Simulation summary

formula; space group; case; experimental value; method; remark; result
Cs3LuF6; No. 225; -; -; MS2; -; electron effective mass 0.48 electron masses
Cs2MgCdP2; P-4m2; -; -; rSCAN; -; calculated smallest direct gap 1.221 eV
Fe4Pt5Ni; No. 123; under 1.5 GPa; -; LDA; -; "density of states within about 0.2 eV of the Fermi level 1.012 states/eV per atom; spin polarisation near the Fermi level -20.20 %; largest spin moment on one atom 2.841 μB"
NiAs-type nickel(II) sulfide; -; -; band gap = 0.15 eV (hexagonal NiAs-type, low-temperature phase, single crystal, optical reflectivity); PBEsol; -; calculated band gap 0.00 eV
Cr2Co3Ir3; No. 69; uniaxial ε_[100] = +2.25%, ε⊥ = 0; -; PBEsol; doubtful; "density of states within about 0.2 eV of the Fermi level 0.997 states/eV per atom; spin polarisation near the Fermi level 32.58 %; largest spin moment on one atom 1.681 μB; energy relative to the unstrained cell 7.710 meV/atom; uniaxial stress, positive in tension 8.162 GPa"
Y2ZrN3; P-3m1; -; -; mBEEF; -; formation energy -1.92 eV per atom
C14H14N4O4; P-1; -; volume = 9.93 Å³/atom (298 K, diffraction); HSE06+D3; -; volume 9.4 Å³ per atom
lead magnesium tungstate; No. 14; -; -; HSE06; -; median energy of the optical transitions 6.829 eV
Sc3Sn2N4; No. 166; -; -; PBEsol; -; volume 15.8 Å³ per atom
Zn2LaAuTe4; No. 10; under 3 GPa; -; vdW-DF2; -; calculated band gap 0.00 eV
calcium astatide; No. 164; biaxially strained by +1% in the (0001) plane; -; HSE06+D3; -; electron effective mass 0.21 electron masses
B2 RhAl; Pm-3m; -; -; PBEsol+DMFT; -; "largest lasting moment of a d shell in the paramagnet 0.034 μB; largest instantaneous moment of a d shell 1.120 μB; mass enhancement of the quasiparticles 1.070"